DFT results

## Be₃Cl₂F₄ (space group C2/c, no. 15)
DFT (r2SCAN) results
ΔEf: -2.88 eV per atom

## FeCsSe₂ (space group C2, no. 5)
DFT (r2SCAN) results
theoretical electronic band gap: 1.03 eV

## CrTiGe (space group I4/mmm, no. 139)
DFT (r2SCAN) results
bulk modulus B: 122 GPa

## Bi₂Cd₂Rb (space group Pnma, no. 62)
DFT (LDA) results
magnetic moment: 0.00 μB/atom

## BNI (space group Aem2, no. 39)
rev-vdW-DF2 results
magnetic moment: 0.00 μB/atom

## BiLuCl₆ (space group P6̄, no. 174)
r2SCAN+rVV10 results
mass density: 5.14 g cm⁻³
ΔE vs. competing phases: 34 meV per atom
cohesive energy: 3.76 eV per atom

## NbCs₂ClF₆ (space group Fmm2, no. 42)
r2SCAN+rVV10 results
ΔEf: -3.17 eV per atom

## RbMnWBr6 (space group P-6m2)
r2SCAN+U+rVV10 results
atomic volume: 34.4 Å³ per atom

## InLi₂ (space group Cmcm, no. 63)
DFT (PBE) results
atomic volume: 18.8 Å³ per atom

## TlAu3Se2 (space group P-3m1)
a learned potential, which relaxed it where DFT didn't results
MLIP-optimized volume: 25.42 Å³ per atom
formation energy from geometry optimization with a machine learning interatomic potential alone: -0.028 eV per atom
energy above hull (E_hull) from relaxation with only a machine learning interatomic potential: 90 meV per atom

## Ni₁₁Sr₄O₂₅ (space group P1̄, no. 2)
r2SCAN+rVV10 results
theoretical electronic band gap: 0.10 eV

## Pa₃Sb₄ (space group I4̄3d, no. 220)
DFT (r2SCAN) results
remark: the magnetic order is undecided
magnetic moment: 0.43 μB/atom

## MoTi₄As₄ (space group I4/m, no. 87)
DFT (r2SCAN) results
atomic volume: 18.6 Å³ per atom

## AcBiTe (space group Pnma)
DFT (r2SCAN) results
energy required to release solid Te: 1.72 eV per atom

## Cs₂PdAu₂C₄N₄ (space group P1̄, no. 2)
r2SCANh results
ΔEf: -0.01 eV per atom

## FeMnRbF₆ (space group Imma, no. 74)
DFT (PBE) results
magnetic moment: 0.00 μB/atom

## B3 AgBr
r2SCAN+rVV10 results
theoretical Eg (direct): 1.42 eV
experimental value: AgBr (phase not stated): smallest direct gap 4.44 eV (4.2 K, exciton peak plus binding energy, optical absorption)

## NbTlSe₂ (space group P6̄m2, no. 187)
DFT (r2SCAN) results
ΔEf: -0.86 eV per atom

## HgCsCl₂F (space group I4/mcm, no. 140)
hybrid DFT (HSE06) results
theoretical electronic band gap: 1.71 eV

## Mn2VO6 (space group P1)
r2SCAN+U results
remark: the magnetic order is undecided
max. atomic moment: 3.36 Bohr magnetons
magnetic polarization J: 0.00 T

## Mn3Cl5F (space group P-1)
r2SCAN+U+rVV10 results
magnetic moment: 1.11 μB/atom

## Ti₂N₂BrF (space group P2₁/m, no. 11)
r2SCAN+rVV10 results
theoretical electronic band gap: 0.91 eV

## IrPSe (space group P213)
r2SCAN+rVV10 results
ΔEf: -0.75 eV per atom

## LiRuGa2 (space group Fm-3m)
DFT (PBE) results
mass density: 7.38 g cm⁻³
ΔE vs. competing phases: 1 meV per atom
cohesive energy: 3.73 eV per atom
D(EF): 0.43 per eV per atom

## ZrTa6Se2S (space group P4/nmm)
DFT (PBE) results
mass density: 11.41 g cm⁻³
ΔE vs. competing phases: 41 meV per atom
cohesive energy: 6.90 eV per atom
D(EF): 0.55 per eV per atom

## Nb₃TaHf₄O₁₈ (space group P1, no. 1)
r2SCAN+rVV10 results
atomic volume: 10.2 Å³ per atom

## CoO₂ (space group I4/m, no. 87), spin-unpolarized
DFT (r2SCAN) results
atomic volume: 10.4 Å³ per atom
experimental value: CoO2 (Cm): volume 10.12 Å³/atom (diffraction)

## U2Co3Al (space group P63/mmc)
DFT (r2SCAN) results
mass density: 12.91 g cm⁻³
ΔE vs. competing phases: 50 meV per atom
cohesive energy: 5.00 eV per atom
D(EF): 1.02 per eV per atom
experimental value: density 12.97 g/cm³ (MgZn2 type, X-ray density)

## VSbO4 (space group I41md)
DFT (r2SCAN) results
mass density: 5.96 g cm⁻³
cohesive energy: 5.17 eV per atom
experimental value: VSbO4 (P42/mnm): density 5980 kg/m³

## RuMnLaGe₂ (space group P4/nmm, no. 129)
DFT (r2SCAN) results
atomic volume: 19.4 Å³ per atom

## Pr4CoIr3O14 (space group R-3m), no spin
r2SCAN+U results
atomic volume: 12.7 Å³ per atom

## HfSi (space group Pm3̄m, no. 221)
DFT (PBE) results
ΔEf: -0.24 eV per atom
experimental value: HfSi (Pnma): formation enthalpy -142 kJ/mol (298 K)